At the DFT-LDA level, Sm-type metallic lithium shows an electronic density of states near the Fermi level (within about 0.2 eV) of 0.488 states/eV per atom, a mean Fermi velocity ⟨vF⟩ of 7.619 10⁵ m/s, a directionally averaged bare plasma frequency of 6.635 eV, a basal-plane Drude plasma energy ħω_p of 6.621 eV, a Drude plasma frequency for light polarized along c of 6.664 eV and a directionally averaged resistivity–mean free path product of 9.234 10⁻¹⁶ Ω m². Experiment gives Li (Im-3m) a plasma energy of 6.4 eV (Drude fit to optical data) and a plasma energy of 6.4 eV (by fitting optical data). According to DFT-LDA, NaI (sodium iodide) in Fm-3m (remark: without LO-TO splitting) has an ω_max(Γ) of 131 cm^-1. Experiment gives NaI (Fm-3m) a highest zone-centre phonon of 115 cm⁻¹ (film, far-infrared transmission). According to MS2, fluorite-type scandium dihydride in Fm-3m has an electronic density of states near the Fermi level (within about 0.2 eV) of 0.222 states/eV per atom and a mean Fermi velocity ⟨vF⟩ of 5.967 10⁵ m/s. According to PBE+D3(BJ), Al2AsSb in P-4m2 (+0.75% biaxial strain in the (001) plane) has an atomic volume of 26 Å^3/atom. At the DFT (PBEsol) level, B2AsSb in P-4m2 shows a calculated VBM–CBM gap of 0.7 eV. According to DFT (PBE), O3-NaCoO2 in R-3m has an atomic volume of 10 Å^3/atom. At the TASK level, Sr2ZnN2 in I4/mmm shows a calculated VBM–CBM gap of 1.8 eV. According to DFT (PBEsol), CaZn2Sb2 in P-3m1 (remark: without LO-TO splitting) has an ω_max(Γ) of 185 cm^-1. According to PET-MAD-S 1.6 (machine-learned potential), cubic cadmium(II) sulfide in F-43m (at a pressure of 0.5 GPa) has an atomic volume of 25 Å^3/atom. In experiments on CdS (F-43m) at ambient pressure, the volume is 24.81 Å³/atom (diffraction). At the PET-OMAD-S (machine-learned potential) level, Al3BAs4 in P-43m shows an excess enthalpy over a mechanical mixture of F-43m AlAs and F-43m BAs of 124.0 meV per atom. At the DFT (PBEsol) level, YHg in Pm-3m shows a ρ_calc of 9.759 g cm⁻³, a mean nearest-neighbour distance of 3.175 Å, a lattice parameter a of 3.666 Å and an average nearest-neighbor distance at the 8-coordinate Hg site of 3.175 Å. Experimentally, it has a = 3.682 Å (CsCl type, 298 K). At the DFT-LDA level, rock-salt ZrN in Fm-3m shows an electronic density of states near the Fermi level (within about 0.2 eV) of 0.321 states/eV per atom, a mean Fermi velocity ⟨vF⟩ of 10.51 10⁵ m/s, a directionally averaged bare plasma frequency of 9.023 eV and a directionally averaged resistivity–mean free path product of 6.475 10⁻¹⁶ Ω m². Experiment gives ZrN (Fm-3m) a plasma energy of 8.08 eV (film, Drude-Lorentz fit to a published dielectric function). According to PW91, wurtzite ZnO in P63mc (+2.25% biaxial strain in the (0001) plane) has a calculated lowest direct bandgap of 0.855 eV. When unstrained ZnO (wurtzite, P63mc) is measured, the band gap is 3.37 eV (bulk). According to AM05, TaHf2C3 in P-3m1 has an atomic volume of 12 Å^3/atom. According to DFT (PBEsol), wurtzite beryllia in P63mc (at a pressure of 5 GPa) has an atomic volume of 7 Å^3/atom. When BeO (P63mc) at ambient pressure is measured, the volume is 6.90 Å³/atom (diffraction). At the DFT (PBEsol) level, alpha-TiPt shows an atomic volume of 15 Å^3/atom. As measured, TiPt (Pm-3m) has a volume of 16.26 Å³/atom (diffraction).